Computed values

Ba3Si2B6O16 in P-1 (start: r²SCAN) was studied in G₀W₀@r²SCAN, where its minimum direct gap from r²SCAN-based G₀W₀ equals 8.76 eV and its E_g,dir − E_g (G0W0 on r2SCAN) equals 0.09 eV.
Within G₀W₀@r²SCAN, In2ZnSe4 in #82 (start: r²SCAN) is found to have a minimum direct gap from r²SCAN-based G₀W₀ of 2.22 eV and an E_g,dir − E_g (G0W0 on r2SCAN) of 0.00 eV. In experiments on it, the smallest direct gap is 1.82 eV (thiogallate, 300 K, optical).
NaBS2O8 in P222 was studied in G₀W₀@r²SCAN, where its minimum direct gap from r²SCAN-based G₀W₀ equals 10.18 eV and its E_g,dir − E_g (G0W0 on r2SCAN) equals 0.17 eV.
NdBr2F in #194 was studied in G₀W₀@r²SCAN (remark: 4f levels left out), where its minimum direct gap from r²SCAN-based G₀W₀ equals 6.36 eV and its E_g,dir − E_g (G0W0 on r2SCAN) equals 0.00 eV.
Within G₀W₀@r²SCAN, SrPb4Te5 in I4/mmm (start: r²SCAN) is found to have a minimum direct gap from r²SCAN-based G₀W₀ of 1.59 eV and an E_g,dir − E_g (G0W0 on r2SCAN) of 0.00 eV.
Within G₀W₀@r²SCAN, CsMgCl3 in P63/mmc is found to have a minimum direct gap from r²SCAN-based G₀W₀ of 8.58 eV and an E_g,dir − E_g (G0W0 on r2SCAN) of 0.00 eV. As measured, CsMgCl3 (P63/mmc) has a band gap of 8.5 eV.
Within G₀W₀@r²SCAN, MoSBr in F-43m (start: r²SCAN) is found to have a minimum direct gap from r²SCAN-based G₀W₀ of 1.76 eV and an E_g,dir − E_g (G0W0 on r2SCAN) of 0.00 eV.
Cu3TaTe4 in P-43m (start: r²SCAN) was studied in G₀W₀@r²SCAN, where its minimum direct gap from r²SCAN-based G₀W₀ equals 2.23 eV and its E_g,dir − E_g (G0W0 on r2SCAN) equals 0.43 eV.
Na6O8S2 in #160 (start: r²SCAN) was studied in G₀W₀@r²SCAN, where its minimum direct gap from r²SCAN-based G₀W₀ equals 6.53 eV and its E_g,dir − E_g (G0W0 on r2SCAN) equals 0.01 eV.
Within G₀W₀@r²SCAN, AgNbCl6 in R-3 (start: r²SCAN) is found to have a minimum direct gap from r²SCAN-based G₀W₀ of 2.62 eV and an E_g,dir − E_g (G0W0 on r2SCAN) of 0.00 eV.
Within G₀W₀@r²SCAN, Nb2CaO4 in #26 (start: r²SCAN) is found to have a minimum direct gap from r²SCAN-based G₀W₀ of 2.20 eV and an E_g,dir − E_g (G0W0 on r2SCAN) of 0.27 eV.
MgS2O7 in #2 was studied in G₀W₀@r²SCAN, where its minimum direct gap from r²SCAN-based G₀W₀ equals 10.03 eV and its E_g,dir − E_g (G0W0 on r2SCAN) equals 0.00 eV.
IrTe2I in #29 (start: r²SCAN) was studied in G₀W₀@r²SCAN, where its minimum direct gap from r²SCAN-based G₀W₀ equals 1.51 eV and its E_g,dir − E_g (G0W0 on r2SCAN) equals 0.09 eV.
Na2O2 in #189 (start: r²SCAN) was studied in G₀W₀@r²SCAN, where its minimum direct gap from r²SCAN-based G₀W₀ equals 6.44 eV and its E_g,dir − E_g (G0W0 on r2SCAN) equals 0.45 eV.
Within G₀W₀@r²SCAN, Al2SiCN2 in P63mc is found to have a minimum direct gap from r²SCAN-based G₀W₀ of 5.72 eV and an E_g,dir − E_g (G0W0 on r2SCAN) of 0.63 eV.
InNaS2 in #166 (start: r²SCAN) was studied in G₀W₀@r²SCAN, where its minimum direct gap from r²SCAN-based G₀W₀ equals 3.52 eV and its E_g,dir − E_g (G0W0 on r2SCAN) equals 0.24 eV.